Calculated properties

IrRhO4 [Cmmm, No. 65] (P = 12 GPa) was studied in GGA-PBEsol, where its V/N equals 10.0 Å³/atom.
NaCl-type lanthanum nitride was studied in GGA-PBE, where its V/N equals 18.7 Å³/atom. Experimentally, LaN (Fm-3m) has a volume of 18.50 Å³/atom (diffraction).
Within MACE-MPA-0 (machine-learned potential), Li2CoSe2 [P-4m2] (remark: not the ground state) is found to have a V/N of 20.2 Å³/atom.
Within EAM (force field), PtAg3 [Pm-3m, No. 221] ((001) in-plane biaxial strain of +2.25%) is found to have a V/N of 16.2 Å³/atom.
SbGaNAs [Pmm2, No. 25] was studied in MACE-MPA-0 (machine-learned potential), where its V/N equals 20.1 Å³/atom.
ordered Ga2Sb0.5P1.5As [Cm, No. 8] was studied in GGA-PBEsol, where its V/N equals 22.7 Å³/atom.
ordered GeS0.5Se0.5 [Pmc21, No. 26] ((001) in-plane biaxial strain of +3%) was studied in LDA, where its V/N equals 21.0 Å³/atom.
Within PET-OMat-S (machine-learned potential), ordered Mg0.5Zn0.5S0.5Se0.25Te0.25 [P1, No. 1] ((001) in-plane biaxial strain of -1%) is found to have a V/N of 24.6 Å³/atom.
Within CHGNet 0.3.0 (machine-learned potential), ordered Hg0.2Cd0.4Zn0.4S [R3m, No. 160] ((0001) in-plane biaxial strain of +1%) is found to have a V/N of 24.1 Å³/atom.
SiO2 [I4/mmm] was studied in MACE-MPA-0 (machine-learned potential), where its V/N equals 17.8 Å³/atom. In experiments on SiO2 (P3121), the volume is 12.56 Å³/atom (diffraction).
Within PW91, B11 AgTi [P4/nmm, No. 129] is found to have a V/N of 17.4 Å³/atom. Experimentally, AgTi (P4/mmm) has a volume of 17.17 Å³/atom (diffraction).
HfSiC2 [P63mc] (-1.6% biaxial strain in the (0001) plane) was studied in GGA-PBEsol, where its V/N equals 12.7 Å³/atom.